DFT results

In the lab, HgF2 (Fm-3m) shows a volume of 14.17 Å³/atom (diffraction). We ran r2SCAN+D4 on HgF2 [Pnma] and found that its atomic volume is 12.8 Å3/atom.
When cubic TlPb₃ [Pm3̄m, No. 221] is calculated with r2SCAN, the theoretical band gap Eg is 0.00 eV.
When K2PdH3 [Cmcm] is calculated with r2SCAN+rVV10, from the Fermi surface, the direction-averaged plasma frequency is 2.53 eV.
We ran r2SCAN on orthorhombic Cs₂LiTaS₄ [Fddd, No. 70] and found that its heat of formation is -1.51 eV atom⁻¹.
When cubic Ba₂BiRhO₆ [Fm3̄m, No. 225] is calculated with HSE06, the theoretical band gap Eg is 0.00 eV.
We ran r2SCAN on PaUCo2 [Pmma] and found that its Fermi velocity vF is 3.34 10⁵ m/s.
We ran HSE06 on tetragonal KAgMgTe₂ [I4̄m2, No. 119] and found that its theoretical Eg^dir is 2.37 eV.
We ran r2SCAN on CsY3Zn4Te2 [R3m] and found that its atomic volume is 27.8 Å3/atom.
We ran r2SCAN+rVV10 on orthorhombic K₂SiSb₂ [Ibam, No. 72] (remark: without LO-TO splitting) and found that its highest optical phonon frequency at Γ is 366 cm⁻¹.
When tetragonal Zr₂NbIn [P4/mmm, No. 123] is calculated with r2SCAN+rVV10, the calculated density is 7.78 g/cc, the decomposition energy (negative if stable) is 74 meV/atom, the cohesive energy is 5.54 eV atom⁻¹ and the total DOS at the Fermi energy is 1.00 per eV per atom.
When orthorhombic K₃Sn₃Sb₂As [Cmc2₁, No. 36] is calculated with an optimally tuned hybrid (PBE-based, with a spin-orbit correction), the theoretical lowest direct band gap minus fundamental band gap from the optimally tuned hybrid is 0.06 eV.
When tetragonal Sc₂BC₂ [I4/mmm, No. 139] is calculated with r2SCAN, the current spin polarization P (majority minus minority) is 0.0 %.